hexagonal ordered W₀.₅Mo₀.₅S₂ (No. 187)
functional: rSCAN
remark: doubtful: it includes the strain energy of another functional's geometry
formation energy: -1.0 eV per atom

tetragonal ordered GaAs₀.₅Sb₀.₅ (No. 115)
functional: PBE
formation energy: -0.2 eV per atom

antiperovskite InSc₃C (No. 221)
functional: PBEsol
density: 4.750 g/cm³
mean distance to the nearest neighbour: 2.440 Å
lattice constant a: 4.506 Å
mean distance from the In site to its 12 nearest neighbours: 3.186 Å
measured: a = 4.54 Å (powder)

orthorhombic CuNi₃Co₄ (No. 47)
functional: WC
density of states within about 0.2 eV of the Fermi level: 1.146 states/eV per atom
spin polarisation near the Fermi level: -72.85 %
largest spin moment on one atom: 1.615 μB

delafossite CuInO2 (R-3m), -1% uniaxial strain along [0001]
functional: r²SCAN
remark: without LO-TO splitting
highest zone-center phonon frequency: 681 cm⁻¹
measured: unstrained CuInO2 (3-layer polytype, R-3m): highest zone-centre phonon 678 cm⁻¹ (powder, Raman)

cubic ThO₂ (No. 225), (001) biaxial strain, ε = +2%
functional: PBEsol+D3(BJ)-ATM
remark: without LO-TO splitting
highest zone-center phonon frequency: 470 cm⁻¹
measured: unstrained ThO2 (Fm-3m): highest zone-centre phonon 465.7 cm⁻¹ (Raman)

rhombohedral ordered Ge₁.₅Si₁.₅N₄ (No. 166)
functional: SevenNet-0 (machine-learned potential)
formation energy: -0.4 eV per atom

orthorhombic SbNbO₄ (No. 65), at 12 GPa
functional: PBEsol
remark: doubtful; without LO-TO splitting
highest zone-center phonon frequency: 681 cm⁻¹

hexagonal NaK₅S₃ (No. 189)
functional: r²SCAN
lattice constant a: 8.585 Å
lattice constant c: 4.595 Å
density: 1.781 g/cm³
mean distance to the nearest neighbour: 2.959 Å

LaCuZn (Imm2)
functional: PBE+D3(BJ)
volume: 21 Å³ per atom

trigonal Mo₂W₂SeTe₇ (No. 156), (0001) biaxial strain, ε = -1%
functional: rev-vdW-DF2
lattice constant a: 3.469 Å
lattice constant c: 28.07 Å
density: 8.695 g/cm³
mean distance to the nearest neighbour: 2.698 Å
shortest distance from Mo to its first shell of neighbours: 2.719 Å
longest distance from Mo to its first shell of neighbours: 2.721 Å

hexagonal GaN (No. 194), at 1.5 GPa
functional: GLLB-SC
theoretical band gap: 2.7 eV
measured: GaN (phase not stated) at ambient pressure: band gap 3.4 eV (direct, approximate)

monoclinic ordered Si₀.₅Ge₀.₅ (No. 8)
functional: HSE06
theoretical band gap: 0.9 eV
measured: Si0.5Ge0.5 (alloy, amorphous): optical gap 1.45 eV (film, hydrogenated a-Si,Ge:H, about 50 at.% Ge, glow discharge, Tauc plot)

In3PAs2 (Pmm2), -1% biaxial strain in the (001) plane
functional: r²SCAN
lattice constant a: 4.231 Å
lattice constant b: 12.70 Å
lattice constant c: 6.097 Å
density: 5.327 g/cm³
mean distance to the nearest neighbour: 2.590 Å
shortest distance from P to its first shell of neighbours: 2.561 Å

orthorhombic CdMg₂AsP (No. 25), ε_[010] = -3.6%, uniaxial
functional: PBEsol
remark: doubtful: the average over energy may be far from the value at the Fermi level itself, and can even change the other way
density of states within about 0.4 eV of the Fermi level: 0.151 states/eV per atom

Ba2PSbO6 (Fm-3m)
functional: MACE-MPA-0 (machine-learned potential)
formation energy: -2.2 eV per atom

cubic CoLi₄F₇ (No. 216)
functional: r²SCAN
net magnetic moment: 0.3 μB per atom

trigonal ordered Cd₀.₅Hg₀.₅S (No. 156), (10-10) biaxial strain, ε = +2.4%
functional: PBEsol
remark: doubtful: the gap is so narrow that the bands may be crossed or inverted
theoretical band gap: 0.0 eV

orthorhombic SnRh₄FeGe₂ (No. 55)
functional: PBE
lattice constant a: 5.704 Å
lattice constant b: 10.73 Å
lattice constant c: 3.963 Å

trigonal Al₆P₃As₂Sb (No. 156)
functional: PET-OMAD-S (machine-learned potential)
formation energy: -0.4 eV per atom

C15b Ni₅Hf, ε_[110] = -3%, uniaxial
functional: PBE
density of states within about 0.2 eV of the Fermi level: 1.120 states/eV per atom
energy relative to the unstrained cell: 9.092 meV/atom
uniaxial stress, positive in tension: -7.782 GPa

tetragonal Nb₂SnSrO₆ (No. 123)
functional: PBEsol
density of states within about 0.2 eV of the Fermi level: 0.342 states/eV per atom

ZnHgSTe (Pmm2), +3% shear strain between [100] and [001]
functional: PBEsol
remark: without LO-TO splitting
highest zone-center phonon frequency: 243 cm⁻¹

monoclinic ordered Mg₀.₇₅Zn₀.₂₅S (No. 12), (010) biaxial strain, ε = +2.4%
functional: HSE06@PBE
theoretical smallest direct gap: 2.840 eV